{"formula": "GaSc2N3", "sg": "Immm", "xc": "DFT (r2SCAN)", "remark": "without LO-TO splitting", "highest zone-center phonon frequency [cm-1]": 608}
{"formula": "Pd4NiCoFe2P4", "sg": "I-42m", "xc": "rSCAN", "density of states within about 0.4 eV of the Fermi level [states/eV per atom]": 0.369}
{"formula": "AlSc5YN7", "sg": "R3m", "case": "under uniaxial strain of -1% in the [1-100] direction", "xc": "hybrid DFT (HSE06)", "computed smallest direct gap [eV]": 1.981, "energy relative to the unstrained cell [meV/atom]": 1.307, "uniaxial stress, positive in tension [GPa]": -3.734}
{"formula": "SnZnSr", "sg": "P6_3/mmc", "xc": "r2SCAN-L", "density of states within about 0.2 eV of the Fermi level [states/eV per atom]": 0.231}
{"formula": "GaZn3Ba", "sg": "I4mm", "xc": "DFT (r2SCAN)", "resistivity times mean free path, ρλ (along c) [10⁻¹⁶ Ω m²]": 16.62}
{"formula": "TiW2NbC2", "sg": "Pm", "case": "on the lattice of TiTa2NbC2", "xc": "HISS", "density of states within about 0.2 eV of the Fermi level [states/eV per atom]": 0.294}
{"formula": "wurtzite ZnSe", "xc": "rMS-RPBEl", "volume [Å³/atom]": 23.5, "observed": "volume = 22.39 Å³/atom (diffraction)"}
{"formula": "PtZrS3Se", "sg": "Cm", "xc": "rVV10", "formation energy [eV/atom]": -0.93}
{"formula": "TiBaAs2S8", "sg": "P-3", "xc": "GLLB-SC", "hole mass (harmonic mean over directions) [m_e]": 1.285}
{"formula": "half-Heusler RhScTe", "xc": "r2SCAN0", "volume [Å³/atom]": 20.3}
{"formula": "CuNa4RbO2Se", "sg": "P4/mmm", "xc": "hybrid DFT (HSE06)", "volume [Å³/atom]": 22.0}
{"formula": "KSnClI2", "sg": "P21/m", "xc": "r2SCAN+rVV10", "computed band gap [eV]": 2.49}
{"formula": "Eu4O4SeS", "sg": "C2/m", "xc": "hybrid DFT (HSE06)", "formation energy [eV/atom]": -2.66}
{"formula": "Al2GaInN4", "sg": "C2/m", "xc": "PBE0", "remark": "without LO-TO splitting", "highest zone-center phonon frequency [cm-1]": 719}
{"formula": "Zn5CdTe6", "sg": "R3m", "xc": "DFT (r2SCAN)", "formation energy [eV/atom]": -0.55}
{"formula": "ZnPt3", "sg": "P-6m2", "xc": "r2SCAN+rVV10", "volume [Å³/atom]": 14.8, "observed": "ZnPt3 (Pm-3m): volume = 14.75 Å³/atom (diffraction)"}
{"formula": "Zn2Mg3S3Se2", "sg": "R3m", "case": "pressurized to 2 GPa", "xc": "AM05", "volume [Å³/atom]": 22.0}
{"formula": "RuSr2H6", "sg": "Fm-3m", "xc": "hybrid DFT (HSE06)", "computed smallest direct gap [eV]": 3.658}
{"formula": "NiAg2Si", "sg": "P6_3/mmc", "xc": "DFT (PBEsol)", "remark": "without LO-TO splitting", "highest zone-center phonon frequency [cm-1]": 349}
{"formula": "BaLa2SnO6", "sg": "R3", "case": "+3% uniaxial strain along [0001], other dimensions held", "xc": "RS-DDH", "computed band gap [eV]": 5.37}
{"formula": "SnPbSTe", "sg": "C2/m", "xc": "HISS", "computed band gap [eV]": 0.46}
{"formula": "Ta3W2Ru", "sg": "P3m1", "xc": "MS2", "volume [Å³/atom]": 16.1}
{"formula": "ScSbSe3", "sg": "P21/m", "case": "-1% uniaxial strain along [100]", "xc": "HSE06+D3(BJ)", "volume [Å³/atom]": 24.7}
{"formula": "double perovskite CaHe2ZrF6", "xc": "hybrid DFT (HSE06)", "computed smallest direct gap [eV]": 9.248}